Calculated properties

As measured, InP (F-43m) has a highest zone-centre phonon of 306.9 cm⁻¹ (zinc blende (B3), confocal micro-Raman). We ran r2SCAN meta-GGA on cubic indium phosphide [F-43m] (remark: without LO-TO splitting) and found that its ω$_{max}$(Γ) is 296 cm^-1.
We ran MACE-MPA-0 (machine-learned potential) on Ru$_{2}$ZrSrSi$_{2}$ [P4mm] (remark: without LO-TO splitting) and found that its ω$_{max}$(Γ) is 323 cm^-1.
We ran PET-OMat-S (machine-learned potential) on rock-salt titanium carbide [Fm-3m] (remark: without LO-TO splitting) and found that its ω$_{max}$(Γ) is 467 cm^-1.
When a sheet of molybdenum ditelluride (uniaxially strained in-plane by +0.8%, normal to a shortest lattice vector) is calculated with CHGNet 0.3.0+D3(BJ) (machine-learned potential) (remark: without LO-TO splitting), the ω$_{max}$(Γ) is 252 cm^-1.
We ran PET-OMat-S (machine-learned potential) on GaBP2 [R3m] (remark: without LO-TO splitting) and found that its ω$_{max}$(Γ) is 711 cm^-1.
We ran DFT (PBEsol) on NiSc [Pm-3m] (+3% biaxial strain in the (001) plane, other dimensions held) (remark: without LO-TO splitting) and found that its ω$_{max}$(Γ) is 178 cm^-1.
When TiMg$_{2}$SiO$_{6}$ [R3] is calculated with MACE-MPA-0 (machine-learned potential) (remark: without LO-TO splitting), the ω$_{max}$(Γ) is 718 cm^-1.
When Nb$_{2}$SnBaO$_{6}$ [P4/mmm] is calculated with MACE-MPA-0 (machine-learned potential) (remark: without LO-TO splitting), the ω$_{max}$(Γ) is 457 cm^-1.
When AlVN2H [P-6m2] is calculated with PET-OMat-S (machine-learned potential) (remark: without LO-TO splitting), the ω$_{max}$(Γ) is 1552 cm^-1.
When AlYLa$_{2}$O$_{6}$ [P-6m2] is calculated with MACE-MPA-0 (machine-learned potential) (remark: without LO-TO splitting), the ω$_{max}$(Γ) is 836 cm^-1.
When InGaSSe [R3m] (+0.8% biaxial strain in the (0001) plane) is calculated with PBE+D3(BJ) (remark: without LO-TO splitting), the ω$_{max}$(Γ) is 288 cm^-1.
We ran MACE-MPA-0 (machine-learned potential) on RbAg3O2 [P-3m1] (remark: without LO-TO splitting) and found that its ω$_{max}$(Γ) is 501 cm^-1.
When Zn$_{2}$SSe [P-4m2] ((110) in-plane biaxial strain of +0.8%) is calculated with PET-OMat-S+D3(BJ) (machine-learned potential) (remark: without LO-TO splitting), the ω$_{max}$(Γ) is 286 cm^-1.
In the lab, unstrained BeO (bromellite, P63mc) shows a highest zone-centre phonon of 1097 cm⁻¹ (Raman). When wurtzite beryllium oxide [P6$_{3}$mc] (sheared by +1.12% between the [0001] and [11-20] axes) is calculated with DFT (PBEsol) (remark: without LO-TO splitting), the ω$_{max}$(Γ) is 872 cm^-1.
We ran SevenNet-0 (machine-learned potential) on VMnP$_{2}$ [P-3m1] (remark: doubtful: it relaxed to a cell whose proportions differ from the given one's by over 8%; without LO-TO splitting) and found that its ω$_{max}$(Γ) is 368 cm^-1.
When unstrained TiO2 (anatase, I41/amd) is measured, the highest zone-centre phonon is 639 cm⁻¹ (powder, Raman). When anatase TiO2 [I41/amd] (-1% uniaxial strain along [110]) is calculated with DFT (PBE) (remark: without LO-TO splitting), the ω$_{max}$(Γ) is 610 cm^-1.
We ran MACE-MPA-0 (machine-learned potential) on In$_{5}$P$_{3}$Sb$_{2}$ [Cm] (remark: without LO-TO splitting) and found that its ω$_{max}$(Γ) is 309 cm^-1.
When Heusler Co$_{2}$ZnGe is calculated with DFT (PBE) (remark: without LO-TO splitting), the ω$_{max}$(Γ) is 236 cm^-1.
We ran MACE-MPA-0 (machine-learned potential) on InScO$_{3}$ [Pm-3m] (remark: without LO-TO splitting) and found that its ω$_{max}$(Γ) is 612 cm^-1.
When AlScY$_{2}$O$_{6}$ [P-6m2] ((0001) in-plane biaxial strain of +1%) is calculated with r2SCAN meta-GGA (remark: without LO-TO splitting), the ω$_{max}$(Γ) is 861 cm^-1.
Experiment gives unstrained WS2 (P63/mmc) a highest zone-centre phonon of 438.3 cm⁻¹ (powder, 300 K, infrared reflectance). When tungsten disulfide [P6$_{3}$/mmc] (uniaxial strain ∥ [11-20]: -1%) is calculated with GFN1-xTB (tight binding) (remark: without LO-TO splitting), the ω$_{max}$(Γ) is 452 cm^-1.
We ran MACE-MPA-0 (machine-learned potential) on Sn$_{2}$NiCoPd$_{2}$Si$_{2}$ [Pm] (remark: without LO-TO splitting) and found that its ω$_{max}$(Γ) is 321 cm^-1.
We ran r2SCAN meta-GGA on CuAu-type GaInAs$_{2}$ (remark: without LO-TO splitting) and found that its ω$_{max}$(Γ) is 248 cm^-1.
We ran PET-MAD-S 1.6 (machine-learned potential) on AuHf$_{2}$ [I4/mmm] ((001) in-plane biaxial strain of -0.75%) (remark: without LO-TO splitting) and found that its ω$_{max}$(Γ) is 155 cm^-1.
We ran PET-OMat-S+D3(BJ) (machine-learned potential) on ZnHgS$_{2}$ [P3m1] (remark: without LO-TO splitting) and found that its ω$_{max}$(Γ) is 327 cm^-1.
When TiMo [Cmmm] is calculated with DFT (PBE) (remark: without LO-TO splitting), the ω$_{max}$(Γ) is 229 cm^-1.
When BiAsSeTe2 [R3m] (on the lattice of BiSbSeTe2) is calculated with PET-MAD-S 1.6+D3(BJ) (machine-learned potential) (remark: without LO-TO splitting), the ω$_{max}$(Γ) is 189 cm^-1.
Experiment gives MoP (P-6m2) a highest zone-centre phonon of 409 cm⁻¹ (single crystal, Raman at room temperature). We ran DFT (PBE) on hexagonal molybdenum phosphide (remark: without LO-TO splitting) and found that its ω$_{max}$(Γ) is 398 cm^-1.
We ran PET-OMat-S+D3(BJ) (machine-learned potential) on In$_{4}$Bi$_{2}$SeTe$_{8}$ [Cm] (remark: without LO-TO splitting) and found that its ω$_{max}$(Γ) is 157 cm^-1.
Experiment gives unstrained BaTiO3 (P4mm) a highest zone-centre phonon of 515 cm⁻¹ (single crystal, Raman). We ran DFT (PBEsol) on tetragonal perovskite barium titanate (+2% biaxial strain parallel to (001), zero out-of-plane strain) (remark: without LO-TO splitting) and found that its ω$_{max}$(Γ) is 511 cm^-1.
We ran SevenNet-l3i5 (machine-learned potential) on TaNb2PO10 [P4mm] (remark: without LO-TO splitting) and found that its ω$_{max}$(Γ) is 1035 cm^-1.
When Nb$_{3}$AsP$_{2}$ [Fdd2] is calculated with PET-OMat-S (machine-learned potential) (remark: without LO-TO splitting), the ω$_{max}$(Γ) is 377 cm^-1.